baddeleyite-type TiO₂ [P2₁/c], (001) plane strained biaxially by +3% / DFT-PBEsol / lattice constant a 4.924 Å / lattice constant b 5.007 Å / lattice constant c 4.963 Å / density 4.435 g/cm³ / mean distance to the nearest neighbour 1.930 Å / shortest distance from O to its first shell of neighbours 1.896 Å; vs observed: unstrained TiO2 (akaogiite, P21/c): density 4.72 g/cm³
CoZn₅ [R32] / HISS / computed band gap 0.0 eV
PrIrPt [Imma] / DFT-PBEsol / net magnetic moment 0.7 μB/atom
IrIn2 [Fm-3m] / DFT-PBEsol / elastic constant C44 36.11 GPa / Drude plasma energy (mean over directions) 6.840 eV / resistivity times mean free path, ρλ (mean over directions) 9.694 10⁻¹⁶ Ω m² / Poisson's ratio (Hill average) 0.368 / longitudinal speed of sound in a polycrystal 3.894 km/s / transverse speed of sound in a polycrystal 1.777 km/s
SrPtCuZn [R3m] / DFT-PBEsol (remark: without LO-TO splitting) / highest zone-center phonon frequency 227 cm-1
ScZn₃AlO₆ [R3m] / GAM / hole mass (harmonic mean over directions) 1.179 m_e
Ta₃Mn₃Ir₃Al₂Tl [Imm2], (001) plane strained biaxially by -2.25% / DFT-PBEsol / energy relative to the unstrained cell 17.08 meV/atom / mean in-plane stress, positive in tension -8.303 GPa
BaLaAu₂Sn₂ [P3̄m1], +0.5% axial strain in the [0001] direction / DFT-PBEsol / volume 28 Å³/atom
MgHg₂Se₃ [Cmc2₁] / DFT-r2SCAN / density 6.453 g/cm³ / mean distance to the nearest neighbour 2.606 Å / lattice constant a 12.92 Å / lattice constant b 7.468 Å / lattice constant c 7.069 Å / mean distance from the Se site to its 4 nearest neighbours 2.644 Å
CdI2-type HfS₂, (0001) plane strained biaxially by +1% / rev-vdW-DF2 / lowest optical phonon at the zone centre (negative if imaginary) 150.8 cm⁻¹
LiZrPtGa [F-43m], +1.5% biaxial strain in the (001) plane / SCAN+rVV10 / volume 16 Å³/atom
RuRhAu₂ [F222] / DFT-PBEsol / density of states within about 0.4 eV of the Fermi level 1.341 states/eV per atom / highest zone-centre vibration of the computed cell 208.1 cm⁻¹ / energy of mixing from RhAu and RuAu in the I41/amd structure 24.25 meV/atom
CuAu-ordered CuInS₂ [P4̄m2] / r2SCAN+D3(BJ) (remark: doubtful: it includes the strain energy of another functional's geometry) / formation energy -0.7 eV/atom; vs observed: CuInS2 (I-42d): formation enthalpy -222 kJ/mol (give or take 0.034, from 902 to 1,110 K, by Knudsen-cell mass spectrometry)
VPt [P4/mmm], +1% biaxial strain in the (001) plane / DFT-PBEsol / density of states within about 0.2 eV of the Fermi level 0.727 states/eV per atom / mean Fermi velocity 4.325 10⁵ m/s / energy relative to the unstrained cell 4.838 meV/atom / mean in-plane stress, positive in tension 5.248 GPa
ScInS₃ [P2₁/m], +1.5% strain along the [010] axis, no transverse cell relaxation / rVV10 (remark: without LO-TO splitting) / highest zone-center phonon frequency 352 cm-1
PtSbTe [Pmn2₁] / DFT-r2SCAN (remark: without LO-TO splitting) / highest zone-center phonon frequency 187 cm-1